Simulation summary

Calculations on As1 Cu1 Mn2 Se4 (Cm, monoclinic) with DFT-PBEsol yield a calculated density of 5.205 g/cm^3, a mean NN distance of 2.404 Å, an a of 13.90 Å, a b of 4.029 Å, a lattice parameter c of 6.451 Å and a lattice angle β of the conventional cell of 94.92 °.
Calculations on Al4 Co1 Ni2 Pt1 (I4/mmm, tetragonal) (-1% (001) biaxial strain) with EAM (force field) yield a V/N of 13.4 A^3/atom.
Calculations on Ba1 Ca1 O6 Sn2 (P4/mmm, tetragonal) with DFT-PBE yield a wavenumber of the lowest-lying optical phonon at the Brillouin zone centre (negative if imaginary) of -125.4 cm-1, a mean high-frequency relative permittivity of 4.656 and an orientationally averaged refractive index in the long-wavelength limit of 2.158.
With DFT-PBE, we obtain for Hf1 N5 Ti2 Zr2 (I4/mmm, tetragonal) (-2.4% (110) biaxial strain) an a of 3.138 Å, a lattice parameter c of 21.86 Å, a calculated density of 8.129 g/cm^3, a mean NN distance of 2.151 Å, a minimum first-shell coordination distance d_min of Ti of 2.143 Å and a distance from titanium to the furthest atom in its first coordination sphere of 2.259 Å.
Calculations on a sheet of ZrSnS2Se2 (+2% uniaxial strain along a shortest lattice vector) with HSE03 (remark: doubtful) yield an EA of 6.19 eV.
Experiment gives O4 P1 Ti1 (Cmcm) a volume of 11.09 Å³/atom (diffraction). Calculations on O4 P1 Ti1 (Cmcm, orthorhombic) with PET-OMAD-S (machine-learned potential) yield a V/N of 10.6 A^3/atom.
Measurements on CdS (P63mc) find a Young's modulus of 42 GPa. Measurements on CdS (hexagonal, P63mc) find a shear modulus of 15 GPa (polycrystal, 293 K). With DFT-PBEsol, we obtain for cubic CdS (F-43m, cubic) a GH of 17.74 GPa, a Young's modulus (Voigt–Reuss–Hill average) of 48.56 GPa, an elastic stiffness c11 of 74.37 GPa, an elastic stiffness c12 of 55.04 GPa and an elastic stiffness c44 of 26.63 GPa.
Calculations on Mo1 Si6 W2 (C222, orthorhombic) (-2% (010) biaxial strain) with PET-OMAD-S (machine-learned potential) yield a ΔE vs. the undeformed cell of 16.03 meV atom⁻¹ and a mean in-plane stress (negative in compression) of -10.00 GPa.
With PBE+D3(BJ), we obtain for Hf1 S1 Se1 (C2/m, monoclinic) (pressurized to 3 GPa) a distance from hafnium to the furthest atom in its first coordination sphere of 2.641 Å and a dilatation ΔV/V of -6.706 %.
With DFT-PBE, we obtain for hexagonal La₂O₂S (P-3m1, trigonal) (+1.5% (0001) biaxial strain) a static relative permittivity of 18.0.
With DFT (LDA), we obtain for ordered Cd₀.₅Hg₀.₅Se (R3m, rhombohedral) a formation energy from the elements of -0.37 eV/atom.
With WC, we obtain for Al1 Rh4 Sb1 Zr2 (R-3m, rhombohedral) (remark: doubtful: it includes the strain energy of another functional's geometry) a formation energy from the elements of -0.83 eV/atom.